First-principles data

Q: What does BEEF-vdW give for Sr2P2O7 in C2/m?
A: The V/N is 15 Å³ per atom.
In experiments on Sr2P2O7 (Pna21), the volume is 14.42 Å³/atom (diffraction).

Task: estimate the DFT-r2SCAN result for W2Mo2Si7Ge in I4mm.
Answer: V/N 14 Å³ per atom

Q: What does PBEsol+D3 give for orthorhombic CdP2 (ε_[010] = -1.5%, uniaxial)?
A: The V/N is 22 Å³ per atom.
Experiment gives unstrained CdP2 (Pna21) a volume of 23.07 Å³/atom (diffraction).

Task: estimate the DFT-HSE06 result for Ag2InGaTe4 in I-4 (under 8 GPa pressure).
Answer: V/N 28 Å³ per atom

Q: What does DFT-PBEsol give for MoB2 in I41/amd?
A: The V/N is 9 Å³ per atom.
Experimentally, MoB2 (P6/mmm) has a volume of 8.36 Å³/atom (diffraction).

Task: estimate the SevenNet-0 (machine-learned potential) result for Fe2AlGa3 in C2 (remark: doubtful: it relaxed to a cell whose proportions differ from the given one's by over 8%).
Answer: V/N 13 Å³ per atom

Task: estimate the DFT-PBEsol result for Ga2Se2Te in I41md (ε_[001] = +1%, uniaxial).
Answer: V/N 28 Å³ per atom
In the lab, unstrained Ga2Se2Te (I41md) shows a volume of 28.26 Å³/atom (diffraction).

Task: estimate the PET-OMAD-S (machine-learned potential) result for SrCaAg2 in P4/mmm.
Answer: V/N 26 Å³ per atom

Task: estimate the DFT-r2SCAN result for SrMgZn2Ga2 in P-3m1.
Answer: V/N 21 Å³ per atom

Task: estimate the rev-vdW-DF2 result for WO3 in P4/nmm (-1.2% (100) biaxial strain).
Answer: V/N 14 Å³ per atom
As measured, unstrained WO3 (P4/nmm) has a volume of 13.83 Å³/atom (diffraction).

Task: estimate the r²SCAN-L result for Lu2SiSe in R-3m.
Answer: V/N 23 Å³ per atom

Q: What does DFT-PBEsol give for Ti2Au2In3Ga in Fmmm?
A: The V/N is 18 Å³ per atom.

Q: What does DFT-r2SCAN give for Ru3Pd3Ge2Si in Amm2?
A: The V/N is 14 Å³ per atom.

Task: estimate the DFT-r2SCAN result for Sc4PdAu3Ag4 in Imm2.
Answer: V/N 18 Å³ per atom

Q: What does DFT-PBEsol give for antifluorite K2S (ε_[111] = +2%, uniaxial)?
A: The V/N is 33 Å³ per atom.
Experimentally, unstrained K2S (Fm-3m) has a volume of 33.65 Å³/atom (diffraction).

Q: What does WC give for PbHfO3 in R3m (-0.75% (0001) biaxial strain)?
A: The V/N is 14 Å³ per atom.
As measured, unstrained PbHfO3 (Pbam) has a volume of 14.10 Å³/atom (100 K, diffraction).

Task: estimate the DFT-r2SCAN result for SrNbNO2 in I4cm (ε_[110] = -0.5%, uniaxial).
Answer: V/N 13 Å³ per atom

Task: estimate the DFT-r2SCAN result for CaMgS2 in P4/mmm.
Answer: V/N 21 Å³ per atom

Q: What does DFT (LDA) give for CsAlSeS in Ama2 (-0.5% uniaxial strain along [001])?
A: The V/N is 33 Å³ per atom.

Task: estimate the DFT-PBEsol result for Ba2CuZn in R3m.
Answer: V/N 35 Å³ per atom

Task: estimate the DFT-r2SCAN result for NbWMo4 in Cmm2.
Answer: V/N 16 Å³ per atom

Task: estimate the r²SCAN+D4 result for Mg4P6N12S in I-43m.
Answer: V/N 12 Å³ per atom
As measured, it has a volume of 12.37 Å³/atom (diffraction).

Task: estimate the DFT-r2SCAN result for In4Al4NAs7 in R3m.
Answer: V/N 24 Å³ per atom

Q: What does MACE-MPA-0 (machine-learned potential) give for MgZn4STe4 in I-4?
A: The V/N is 29 Å³ per atom.